Calculated properties

## lanthanum iridium hydride (LaIrH<sub>3</sub>) (space group Cmcm), element: H
PET-MAD, harmonic (on a structure that the potential relaxed and DFT didn't) results
wavenumber of the lowest-lying q = 0 optical phonon computed with an ML potential (negative for an unstable mode): 87 cm⁻¹
highest zone-centre mode wavenumber from an ML force field neglecting LO/TO splitting: 1797 cm⁻¹
lowest phonon frequency at cell-doubling wavevectors from a machine-learning potential (negative if imaginary): -774 cm⁻¹
largest imaginary phonon frequency from a machine-learning potential (given as negative, 0 if none): -774 cm⁻¹
highest phonon frequency from a machine-learned interatomic potential: 1802 cm⁻¹

## lanthanum sesquicarbide (La<sub>2</sub>C<sub>3</sub>) (space group C2/m)
PET-OMat, harmonic (on a structure that the potential relaxed and DFT didn't) results
wavenumber of the lowest-lying q = 0 optical phonon computed with an ML potential (negative for an unstable mode): 78 cm⁻¹
highest zone-centre mode wavenumber from an ML force field neglecting LO/TO splitting: 1576 cm⁻¹
lowest phonon frequency at cell-doubling wavevectors from a machine-learning potential (negative if imaginary): 7 cm⁻¹
highest phonon frequency from a machine-learned interatomic potential: 1576 cm⁻¹

## barium hafnium vanadium oxide (BaHfV<sub>2</sub>O<sub>8</sub>) (space group P-3m1)
a learned potential, harmonic, on a structure that the potential relaxed and DFT didn't results
wavenumber of the lowest-lying q = 0 optical phonon computed with an ML potential (negative for an unstable mode): 27 cm⁻¹
highest zone-centre mode wavenumber from an ML force field neglecting LO/TO splitting: 995 cm⁻¹
lowest phonon frequency at cell-doubling wavevectors from a machine-learning potential (negative if imaginary): -40 cm⁻¹
largest imaginary phonon frequency from a machine-learning potential (given as negative, 0 if none): -40 cm⁻¹
highest phonon frequency from a machine-learned interatomic potential: 1028 cm⁻¹

## Li<sub>3</sub>(N<sub>3</sub>)Br<sub>2</sub> (space group C2/m), element: Li
PET-MAD, harmonic, on a structure that the potential relaxed and DFT didn't results
wavenumber of the lowest-lying q = 0 optical phonon computed with an ML potential (negative for an unstable mode): 78 cm⁻¹
highest zone-centre mode wavenumber from an ML force field neglecting LO/TO splitting: 2211 cm⁻¹
lowest phonon frequency at cell-doubling wavevectors from a machine-learning potential (negative if imaginary): 49 cm⁻¹
largest imaginary phonon frequency from a machine-learning potential (given as negative, 0 if none): 0 cm⁻¹
highest phonon frequency from a machine-learned interatomic potential: 2249 cm⁻¹
mean phonon frequency ⟨ω⟩ (MLIP): 353 cm⁻¹

## tellurium dioxide (TeO<sub>2</sub>) (space group P-42<sub>1</sub>m)
a learned potential, harmonic, on a structure that the potential relaxed and DFT didn't results
wavenumber of the lowest-lying q = 0 optical phonon computed with an ML potential (negative for an unstable mode): 89 cm⁻¹
highest zone-centre mode wavenumber from an ML force field neglecting LO/TO splitting: 816 cm⁻¹
lowest phonon frequency at cell-doubling wavevectors from a machine-learning potential (negative if imaginary): 29 cm⁻¹
largest imaginary phonon frequency from a machine-learning potential (given as negative, 0 if none): 0 cm⁻¹
highest phonon frequency from a machine-learned interatomic potential: 838 cm⁻¹
mean phonon frequency ⟨ω⟩ (MLIP): 337 cm⁻¹
experiment: TeO2 (P43212): highest zone-centre phonon 786 cm⁻¹ (single crystal, 85 K, Raman scattering)

## H<sub>5</sub>IO<sub>3</sub> (space group P2<sub>1</sub>), element: I
a learned potential, harmonic, on a structure that the potential relaxed and DFT didn't results
wavenumber of the lowest-lying q = 0 optical phonon computed with an ML potential (negative for an unstable mode): 61 cm⁻¹
highest zone-centre mode wavenumber from an ML force field neglecting LO/TO splitting: 3615 cm⁻¹
lowest phonon frequency at cell-doubling wavevectors from a machine-learning potential (negative if imaginary): 29 cm⁻¹
highest phonon frequency from a machine-learned interatomic potential: 3641 cm⁻¹

## monoclinic AgAlBe2S4 (space group Cm)
a learned potential, harmonic, on a structure that the potential relaxed and DFT didn't results
wavenumber of the lowest-lying q = 0 optical phonon computed with an ML potential (negative for an unstable mode): -45 cm⁻¹
highest zone-centre mode wavenumber from an ML force field neglecting LO/TO splitting: 658 cm⁻¹
lowest phonon frequency at cell-doubling wavevectors from a machine-learning potential (negative if imaginary): -40 cm⁻¹
largest imaginary phonon frequency from a machine-learning potential (given as negative, 0 if none): -45 cm⁻¹
highest phonon frequency from a machine-learned interatomic potential: 686 cm⁻¹

## Sr2Cu2Br (space group P-6m2)
PET-MAD, harmonic, on a structure that the potential relaxed and DFT didn't results
wavenumber of the lowest-lying q = 0 optical phonon computed with an ML potential (negative for an unstable mode): 55 cm⁻¹
highest zone-centre mode wavenumber from an ML force field neglecting LO/TO splitting: 180 cm⁻¹
lowest phonon frequency at cell-doubling wavevectors from a machine-learning potential (negative if imaginary): 23 cm⁻¹
largest imaginary phonon frequency from a machine-learning potential (given as negative, 0 if none): 0 cm⁻¹
highest phonon frequency from a machine-learned interatomic potential: 192 cm⁻¹
mean phonon frequency ⟨ω⟩ (MLIP): 105 cm⁻¹

## cesium bismuth sulfide (CsBiS<sub>2</sub>) (space group R-3m)
a learned potential, harmonic, on a structure that the potential relaxed and DFT didn't results
wavenumber of the lowest-lying q = 0 optical phonon computed with an ML potential (negative for an unstable mode): 16 cm⁻¹
highest zone-centre mode wavenumber from an ML force field neglecting LO/TO splitting: 254 cm⁻¹
lowest phonon frequency at cell-doubling wavevectors from a machine-learning potential (negative if imaginary): -37 cm⁻¹
largest imaginary phonon frequency from a machine-learning potential (given as negative, 0 if none): -39 cm⁻¹
highest phonon frequency from a machine-learned interatomic potential: 263 cm⁻¹

## La3Ga (space group Pm-3m)
a learned potential, harmonic, on a structure that the potential relaxed and DFT didn't results
wavenumber of the lowest-lying q = 0 optical phonon computed with an ML potential (negative for an unstable mode): 33 cm⁻¹
highest zone-centre mode wavenumber from an ML force field neglecting LO/TO splitting: 113 cm⁻¹
lowest phonon frequency at cell-doubling wavevectors from a machine-learning potential (negative if imaginary): 19 cm⁻¹
largest imaginary phonon frequency from a machine-learning potential (given as negative, 0 if none): 0 cm⁻¹
highest phonon frequency from a machine-learned interatomic potential: 136 cm⁻¹
mean phonon frequency ⟨ω⟩ (MLIP): 72 cm⁻¹

## lithium cobalt germanide (LiCoGe) (space group P4/nmm)
PET-OMat, harmonic, on a structure that the potential relaxed and DFT didn't results
wavenumber of the lowest-lying q = 0 optical phonon computed with an ML potential (negative for an unstable mode): 131 cm⁻¹
highest zone-centre mode wavenumber from an ML force field neglecting LO/TO splitting: 328 cm⁻¹
lowest phonon frequency at cell-doubling wavevectors from a machine-learning potential (negative if imaginary): 30 cm⁻¹
largest imaginary phonon frequency from a machine-learning potential (given as negative, 0 if none): 0 cm⁻¹
highest phonon frequency from a machine-learned interatomic potential: 336 cm⁻¹
mean phonon frequency ⟨ω⟩ (MLIP): 226 cm⁻¹

## CsICl (space group I4/mmm), element: Cs
PET-MAD, harmonic (on a structure that the potential relaxed and DFT didn't) results
wavenumber of the lowest-lying q = 0 optical phonon computed with an ML potential (negative for an unstable mode): 26 cm⁻¹
highest zone-centre mode wavenumber from an ML force field neglecting LO/TO splitting: 193 cm⁻¹
lowest phonon frequency at cell-doubling wavevectors from a machine-learning potential (negative if imaginary): 10 cm⁻¹
largest imaginary phonon frequency from a machine-learning potential (given as negative, 0 if none): 0 cm⁻¹
highest phonon frequency from a machine-learned interatomic potential: 193 cm⁻¹
mean phonon frequency ⟨ω⟩ (MLIP): 80 cm⁻¹

## RbSrAs (space group R-3m), element: Sr
a learned potential, harmonic, on a structure that the potential relaxed and DFT didn't results
wavenumber of the lowest-lying q = 0 optical phonon computed with an ML potential (negative for an unstable mode): 59 cm⁻¹
highest zone-centre mode wavenumber from an ML force field neglecting LO/TO splitting: 150 cm⁻¹
lowest phonon frequency at cell-doubling wavevectors from a machine-learning potential (negative if imaginary): 27 cm⁻¹
largest imaginary phonon frequency from a machine-learning potential (given as negative, 0 if none): 0 cm⁻¹
highest phonon frequency from a machine-learned interatomic potential: 173 cm⁻¹
mean phonon frequency ⟨ω⟩ (MLIP): 99 cm⁻¹

## Cs-K-Pt compound CsKPt (space group P6<sub>3</sub>/mmc), element: Cs
PET-MAD, harmonic (on a structure that the potential relaxed and DFT didn't) results
wavenumber of the lowest-lying q = 0 optical phonon computed with an ML potential (negative for an unstable mode): 19 cm⁻¹
highest zone-centre mode wavenumber from an ML force field neglecting LO/TO splitting: 130 cm⁻¹
lowest phonon frequency at cell-doubling wavevectors from a machine-learning potential (negative if imaginary): -43 cm⁻¹
largest imaginary phonon frequency from a machine-learning potential (given as negative, 0 if none): -43 cm⁻¹
highest phonon frequency from a machine-learned interatomic potential: 157 cm⁻¹

## Ca-Pd-Hg compound CaPd<sub>2</sub>Hg<sub>3</sub> (space group P6/mmm), element: Ca
PET-MAD, harmonic (on a structure that the potential relaxed and DFT didn't) results
wavenumber of the lowest-lying q = 0 optical phonon computed with an ML potential (negative for an unstable mode): -41 cm⁻¹
highest zone-centre mode wavenumber from an ML force field neglecting LO/TO splitting: 187 cm⁻¹
lowest phonon frequency at cell-doubling wavevectors from a machine-learning potential (negative if imaginary): -44 cm⁻¹
largest imaginary phonon frequency from a machine-learning potential (given as negative, 0 if none): -44 cm⁻¹
highest phonon frequency from a machine-learned interatomic potential: 202 cm⁻¹

## Lu-Pd-Zn compound LuPdZn (space group P-62m)
a learned potential, harmonic, on a structure that the potential relaxed and DFT didn't results
wavenumber of the lowest-lying q = 0 optical phonon computed with an ML potential (negative for an unstable mode): 66 cm⁻¹
highest zone-centre mode wavenumber from an ML force field neglecting LO/TO splitting: 180 cm⁻¹
lowest phonon frequency at cell-doubling wavevectors from a machine-learning potential (negative if imaginary): 30 cm⁻¹
largest imaginary phonon frequency from a machine-learning potential (given as negative, 0 if none): 0 cm⁻¹
highest phonon frequency from a machine-learned interatomic potential: 195 cm⁻¹
mean phonon frequency ⟨ω⟩ (MLIP): 114 cm⁻¹

## rhodium telluride (Rh<sub>3</sub>Te<sub>4</sub>) (space group C2/m), element: Te
a learned potential, harmonic, on a structure that the potential relaxed and DFT didn't results
wavenumber of the lowest-lying q = 0 optical phonon computed with an ML potential (negative for an unstable mode): 64 cm⁻¹
highest zone-centre mode wavenumber from an ML force field neglecting LO/TO splitting: 267 cm⁻¹
lowest phonon frequency at cell-doubling wavevectors from a machine-learning potential (negative if imaginary): 40 cm⁻¹
largest imaginary phonon frequency from a machine-learning potential (given as negative, 0 if none): 0 cm⁻¹
highest phonon frequency from a machine-learned interatomic potential: 270 cm⁻¹
mean phonon frequency ⟨ω⟩ (MLIP): 159 cm⁻¹

## LaPdIn2 (space group Cmcm), element: La
PET-MAD, harmonic (on a structure that the potential relaxed and DFT didn't) results
wavenumber of the lowest-lying q = 0 optical phonon computed with an ML potential (negative for an unstable mode): 62 cm⁻¹
highest zone-centre mode wavenumber from an ML force field neglecting LO/TO splitting: 147 cm⁻¹
lowest phonon frequency at cell-doubling wavevectors from a machine-learning potential (negative if imaginary): 38 cm⁻¹
largest imaginary phonon frequency from a machine-learning potential (given as negative, 0 if none): 0 cm⁻¹
highest phonon frequency from a machine-learned interatomic potential: 161 cm⁻¹
mean phonon frequency ⟨ω⟩ (MLIP): 97 cm⁻¹

## PdH (space group F-43m)
a learned potential, harmonic, on a structure that the potential relaxed and DFT didn't results
wavenumber of the lowest-lying q = 0 optical phonon computed with an ML potential (negative for an unstable mode): 958 cm⁻¹
highest zone-centre mode wavenumber from an ML force field neglecting LO/TO splitting: 958 cm⁻¹
lowest phonon frequency at cell-doubling wavevectors from a machine-learning potential (negative if imaginary): 77 cm⁻¹
largest imaginary phonon frequency from a machine-learning potential (given as negative, 0 if none): 0 cm⁻¹
highest phonon frequency from a machine-learned interatomic potential: 1152 cm⁻¹
mean phonon frequency ⟨ω⟩ (MLIP): 551 cm⁻¹

## BeZnGe<sub>2</sub>Sb<sub>4</sub> (space group I-4)
PET-OMAD, harmonic (on a structure that the potential relaxed and DFT didn't) results
wavenumber of the lowest-lying q = 0 optical phonon computed with an ML potential (negative for an unstable mode): 62 cm⁻¹
highest zone-centre mode wavenumber from an ML force field neglecting LO/TO splitting: 480 cm⁻¹
lowest phonon frequency at cell-doubling wavevectors from a machine-learning potential (negative if imaginary): 45 cm⁻¹
largest imaginary phonon frequency from a machine-learning potential (given as negative, 0 if none): 0 cm⁻¹
highest phonon frequency from a machine-learned interatomic potential: 480 cm⁻¹
mean phonon frequency ⟨ω⟩ (MLIP): 178 cm⁻¹

## gadolinium iridium hydride (GdIrH<sub>2</sub>) (space group Cmcm), element: H
a learned potential, harmonic, on a structure that the potential relaxed and DFT didn't results
wavenumber of the lowest-lying q = 0 optical phonon computed with an ML potential (negative for an unstable mode): 93 cm⁻¹
highest zone-centre mode wavenumber from an ML force field neglecting LO/TO splitting: 1835 cm⁻¹
lowest phonon frequency at cell-doubling wavevectors from a machine-learning potential (negative if imaginary): 52 cm⁻¹
largest imaginary phonon frequency from a machine-learning potential (given as negative, 0 if none): 0 cm⁻¹
highest phonon frequency from a machine-learned interatomic potential: 1841 cm⁻¹
mean phonon frequency ⟨ω⟩ (MLIP): 669 cm⁻¹

## MoO3 (space group Pnma)
a learned potential, harmonic, on a structure that the potential relaxed and DFT didn't results
wavenumber of the lowest-lying q = 0 optical phonon computed with an ML potential (negative for an unstable mode): -177 cm⁻¹
highest zone-centre mode wavenumber from an ML force field neglecting LO/TO splitting: 1020 cm⁻¹
lowest phonon frequency at cell-doubling wavevectors from a machine-learning potential (negative if imaginary): -177 cm⁻¹
largest imaginary phonon frequency from a machine-learning potential (given as negative, 0 if none): -177 cm⁻¹
highest phonon frequency from a machine-learned interatomic potential: 1023 cm⁻¹
experiment: MoO3 (α, orthorhombic, Pnma): highest zone-centre phonon 995 cm⁻¹ (powder, Raman-active modes only, Raman scattering)

## Ba4As2O (space group I4mm), element: Ba
PET-OMAD, harmonic, on a structure that the potential relaxed and DFT didn't results
wavenumber of the lowest-lying q = 0 optical phonon computed with an ML potential (negative for an unstable mode): 30 cm⁻¹
highest zone-centre mode wavenumber from an ML force field neglecting LO/TO splitting: 253 cm⁻¹
lowest phonon frequency at cell-doubling wavevectors from a machine-learning potential (negative if imaginary): -23 cm⁻¹
largest imaginary phonon frequency from a machine-learning potential (given as negative, 0 if none): -23 cm⁻¹
highest phonon frequency from a machine-learned interatomic potential: 390 cm⁻¹

## potassium barium germanide (KBa<sub>3</sub>Ge<sub>4</sub>) (space group Pmm2)
a learned potential, harmonic, on a structure that the potential relaxed and DFT didn't results
wavenumber of the lowest-lying q = 0 optical phonon computed with an ML potential (negative for an unstable mode): 28 cm⁻¹
highest zone-centre mode wavenumber from an ML force field neglecting LO/TO splitting: 204 cm⁻¹
lowest phonon frequency at cell-doubling wavevectors from a machine-learning potential (negative if imaginary): 18 cm⁻¹
largest imaginary phonon frequency from a machine-learning potential (given as negative, 0 if none): 0 cm⁻¹
highest phonon frequency from a machine-learned interatomic potential: 204 cm⁻¹
mean phonon frequency ⟨ω⟩ (MLIP): 107 cm⁻¹

## Na2Au3Si (space group R-3m), element: Si
a learned potential, harmonic, on a structure that the potential relaxed and DFT didn't results
wavenumber of the lowest-lying q = 0 optical phonon computed with an ML potential (negative for an unstable mode): 55 cm⁻¹
highest zone-centre mode wavenumber from an ML force field neglecting LO/TO splitting: 292 cm⁻¹
lowest phonon frequency at cell-doubling wavevectors from a machine-learning potential (negative if imaginary): 42 cm⁻¹
largest imaginary phonon frequency from a machine-learning potential (given as negative, 0 if none): 0 cm⁻¹
highest phonon frequency from a machine-learned interatomic potential: 305 cm⁻¹
mean phonon frequency ⟨ω⟩ (MLIP): 135 cm⁻¹

## cesium sodium iridium iodide (Cs<sub>2</sub>NaIrI<sub>6</sub>) (space group Fm-3m), element: Cs
a learned potential, harmonic, on a structure that the potential relaxed and DFT didn't results
wavenumber of the lowest-lying q = 0 optical phonon computed with an ML potential (negative for an unstable mode): -13 cm⁻¹
highest zone-centre mode wavenumber from an ML force field neglecting LO/TO splitting: 184 cm⁻¹
lowest phonon frequency at cell-doubling wavevectors from a machine-learning potential (negative if imaginary): -12 cm⁻¹
largest imaginary phonon frequency from a machine-learning potential (given as negative, 0 if none): -13 cm⁻¹
highest phonon frequency from a machine-learned interatomic potential: 188 cm⁻¹

## Li2TiTeO6 (space group R3)
a learned potential, harmonic, on a structure that the potential relaxed and DFT didn't results
wavenumber of the lowest-lying q = 0 optical phonon computed with an ML potential (negative for an unstable mode): 217 cm⁻¹
highest zone-centre mode wavenumber from an ML force field neglecting LO/TO splitting: 852 cm⁻¹
lowest phonon frequency at cell-doubling wavevectors from a machine-learning potential (negative if imaginary): 121 cm⁻¹
largest imaginary phonon frequency from a machine-learning potential (given as negative, 0 if none): 0 cm⁻¹
highest phonon frequency from a machine-learned interatomic potential: 932 cm⁻¹
mean phonon frequency ⟨ω⟩ (MLIP): 417 cm⁻¹